Computed values

HSE06@PBE predicts that InAlZnS2Te2 in C2 has a calculated band gap of 1.72 eV.

LDA gives GaTi2C MAX phase in P63/mmc (+2.4% uniaxial strain along [0001]) a calculated band gap of 0.00 eV.

PBEsol+DMFT gives IrNi5 in P-62m (at 16 GPa) a calculated band gap of 0.00 eV.

HSE06 predicts that Cr7Ge in Pm-3 (+2% biaxial strain in the (111) plane) has a calculated band gap of 0.00 eV.

HSE06 predicts that HgCd2Mg3Te6 in Cm (-3% uniaxial strain along [100]) has a calculated band gap of 1.71 eV.

AM05+SOC gives RhNiTi4 in P4/mmm a calculated band gap of 0.00 eV.

Experimentally, In0.75Ga0.25P (P63mc) has a band gap of 1.6 eV (nanostructure, 10 K, photoluminescence assigned to band-to-band emission). GLLB-SC gives ordered In0.75Ga0.25P in Amm2 (+0.75% biaxial strain in the (001) plane) a calculated band gap of 1.27 eV.

r2SCAN+rVV10 gives CuRhF6 in C2/m (C2/m order with 33% unlike pairs) a calculated band gap of 0.00 eV.

PBE0@PBE gives HfY2O5 in Cmcm (-1.2% biaxial strain in the (001) plane) a calculated band gap of 6.70 eV.

WC gives Sc6Mg2O in Fm-3m (at 4.5 GPa) a calculated band gap of 0.00 eV.

WC gives FeAl5 in P-62m (no spin) a calculated band gap of 0.00 eV.

HSE06 gives Co3WTi in Cc a calculated band gap of 0.00 eV.

HSE06 gives BiInAu2 in P4/mmm (-2.25% uniaxial strain along [100], other dimensions held) a calculated band gap of 0.00 eV.

PBEsol gives Ti2Sc2O7 in Fd-3m (at 4 GPa) a calculated band gap of 2.24 eV.

LC-ωPBE gives ordered Bi2Se0.25S1.25Te1.5 in Pm (remark: doubtful: differences from other cells or methods may come from unequal k-meshes, smearings or other settings) a calculated band gap of 4.71 eV.

Experimentally, Si (Fd-3m) has a band gap of 1.12 eV (cubic, 298 K). PBEsol gives Si-I a calculated band gap of 0.46 eV.